Calculated properties

hexagonal BaGeO3 (P63/mmc, hexagonal)
functional: DFT-PBEsol
volume: 14.0 Å³/atom

orthorhombic tantalum germanide (TaGe2) (Fddd, orthorhombic)
functional: DFT-PBEsol
volume: 15.9 Å³/atom
measured: TaGe2 (P6222): volume = 15.79 Å³/atom (diffraction)

monoclinic BaBiO3 (C2/m, monoclinic)
functional: MACE-MPA-0 (machine-learned potential)
volume: 17.2 Å³/atom
measured: volume = 16.42 Å³/atom (diffraction)

tetragonal O4SZn (I-4, tetragonal)
functional: DFT-PBE
volume: 15.9 Å³/atom
measured: O4SZn (Pnma): volume = 11.48 Å³/atom (diffraction)

sulvanite-type Cu3TaTe4
functional: PET-OMat-S+D3(BJ) (machine-learned potential)
volume: 24.6 Å³/atom

TaSiC2 (P63mc)
functional: DFT-PBE
volume: 12.4 Å³/atom

orthorhombic intermetallic Ti2CuAl (Pmmm, orthorhombic)
functional: PET-OMat-S (machine-learned potential)
volume: 15.2 Å³/atom

PbHgSSe (P3m1)
functional: PET-OMat-S (machine-learned potential)
volume: 33.7 Å³/atom

rhombohedral indium scandium aluminum oxide (In2ScAlO6) (R3, rhombohedral)
functional: MACE-MPA-0 (machine-learned potential)
volume: 11.6 Å³/atom

cubic CsPbBr3 (Pm-3m)
functional: PET-OMat-S+D3(BJ) (machine-learned potential)
volume: 41.6 Å³/atom
measured: volume = 40.45 Å³/atom (diffraction)

YSc3InN5 (I4mm)
functional: DFT-PBEsol
volume: 12.1 Å³/atom

trigonal intermetallic Ta2NbCo9 (P-3m1, trigonal)
functional: PET-OMat-S (machine-learned potential)
volume: 12.0 Å³/atom